Crystal & Symmetry & Case & Theory & Remark & Result & lab value \\
\hline
Sc2Mg2Te5 & P-1 & - & r²SCAN+rVV10 & - & ΔEf -1.23 eV per atom & - \\
Sr5GeP2 & I-4 & - & r2SCAN & - & volume per atom 33.0 Å3/atom & - \\
LiMgPO4 & Pnma & - & r2SCAN & - & shear modulus G 66 GPa; E 161 GPa & - \\
MoH2F8 & P1 & - & r2SCAN & - & bulk modulus 6 GPa & - \\
CoNdAsO & P4/nmm & - & HSE06 & 4f levels left out & calculated band gap 0.00 eV & band gap = 0 eV (metallic, no gap) \\
iron mononitride & P63mc & - & r2SCAN & - & density 5.24 g/cm3; signed distance to the hull of all other phases (positive above) 27 meV per atom; cohesive energy 4.85 eV per atom & - \\
Ni2Y & Cmcm & - & r2SCAN & - & shear modulus G 33 GPa; E 91 GPa & - \\
HfBa3O5 & Amm2 & - & r2SCAN & - & volume per atom 18.0 Å3/atom & - \\
Re2Cu3O10 & R-3m & - & r²SCAN+U & the magnetic order is undecided & site magnetic moment (max.) 0.66 Bohr magnetons; magnetization 0.05 T; energy change from FM to the most stable non-FM ordering -17 meV per magnetic atom & - \\
(111) Fe5SiB2 surface & I4/mcm & - & r2SCAN & - & surface formation energy 2.47 J m-2 & - \\
CuCoIn2Se5 & Cmcm & - & r²SCAN+rVV10 & - & density 6.40 g/cm3; signed distance to the hull of all other phases (positive above) 166 meV per atom; cohesive energy 3.47 eV per atom; DOS at the Fermi level 0.17 per eV per atom & - \\
Al3CO2 & P3 & no spin & r²SCAN+rVV10 & - & density 3.36 g/cm3; cohesive energy 5.94 eV per atom; DOS at the Fermi level 0.064 per eV per atom & - \\
ThCo4Si & P-6m2 & - & r2SCAN & - & volume per atom 14.3 Å3/atom & - \\
V11MnN6H2 & Cm & - & r2SCAN & the magnetic order is undecided & magnetic moment per atom 0.16 μ_B/atom & - \\
Co2NbTe6 & R3m & - & r²SCAN+rVV10 & the magnetic order is undecided & site magnetic moment (max.) 0.39 Bohr magnetons; magnetization 0.04 T; absolute DOS spin polarization at EF 7 % & - \\
V2MgO5 & Cmcm & - & r2SCAN & - & magnetic moment per atom 0.00 μ_B/atom & - \\